Computed values

[PBEsol] cubic RbCdCl3 (space group Pm-3m): ΔHf = -1.48 eV per atom [experiment: RbCdCl3 (Pnma): formation enthalpy = -856.3 kJ/mol (by solution calorimetry)]
[r2SCAN] VIn4 (space group Im-3m): ΔHf = -0.02 eV per atom
[HSE06] CaGeTe2 (space group Fd-3m): ΔHf = -0.86 eV per atom
[RPA@r²SCAN] lithium hydrogen fluoride (LiHF2) (space group R-3m) (remark: doubtful: it includes the strain energy of another functional's geometry): ΔHf = -2.40 eV per atom [experiment: formation enthalpy = -938.05 kJ/mol]
[HSE06] intermetallic PdAg3Au3In5 (space group P3m1): ΔHf = -0.11 eV per atom
[PBEsol] Bi2Sb2Se3Te3 (space group Imm2): ΔHf = -0.06 eV per atom
[MACE-MPA-0 (machine-learned potential)] intermetallic CoAu3 (space group I4/mmm) (remark: not the ground state): ΔHf = 0.22 eV per atom
[rev-vdW-DF2] TeBr3 (space group Cm): ΔHf = -0.56 eV per atom
[PBEsol] intermetallic CoAu4Cu5 (space group P3m1): ΔHf = 0.14 eV per atom
[rev-vdW-DF2] Mo3TaSe4Te4 (space group Pm): ΔHf = -0.48 eV per atom
[r2SCAN] Fe3Al (space group Fm-3m) (remark: doubtful): ΔHf = -0.15 eV per atom [experiment: formation enthalpy = -78 kJ/mol (assessed experimental data)]
[RPA@r²SCAN] distrontium silicate (Sr2SiO4) (space group I4/mmm) (remark: doubtful: it includes the strain energy of another functional's geometry): ΔHf = -3.13 eV per atom [experiment: Sr2SiO4 (phase not stated): formation enthalpy = -2304.5 kJ/mol (298 K)]
[PBEsol] In3CdBi (space group P21/m): ΔHf = 0.03 eV per atom
[N12] TaHf2Cr4Mo (space group Pmmm): ΔHf = 0.26 eV per atom
[PBEsol] iron silicide Fe11Si5 (space group Pm-3m): ΔHf = -0.44 eV per atom
[HSE06] potassium nickel telluride KNi2Te2 (space group I4/mmm) (remark: doubtful: it relaxed to a cell whose proportions differ from the given one's by over 8%): ΔHf = -0.42 eV per atom
[PBEsol] potassium acid carbonate (KHCO3) (space group P-1): ΔHf = -1.63 eV per atom
[optPBE-vdW] MnSn2 (space group I4/mcm) (remark: doubtful: it includes the strain energy of another functional's geometry): ΔHf = 0.08 eV per atom [experiment: formation enthalpy = -27.4 kJ/mol, or -0.0947 eV/atom (tetragonal, 298 K)]
[r2SCAN] Cu2CdGeS3Te (space group Cm): ΔHf = -0.42 eV per atom
[PBEsol] MnGeSe4 (space group C2/m) (remark: doubtful: it includes the strain energy of another functional's geometry): ΔHf = -0.32 eV per atom
[SOGGA] intermetallic Rb2KAg3Bi2 (space group R-3m): ΔHf = -0.17 eV per atom
[r2SCAN] Mo10Si6C (space group P-31m): ΔHf = -0.34 eV per atom
[r²SCAN-L] gold tantalum niobium antimonide AuTaNbSb3 (space group I212121) (remark: doubtful: it includes the strain energy of another functional's geometry): ΔHf = -0.08 eV per atom
[TM] AgGaSTe (space group R3m) (remark: doubtful: it includes the strain energy of another functional's geometry): ΔHf = -0.12 eV per atom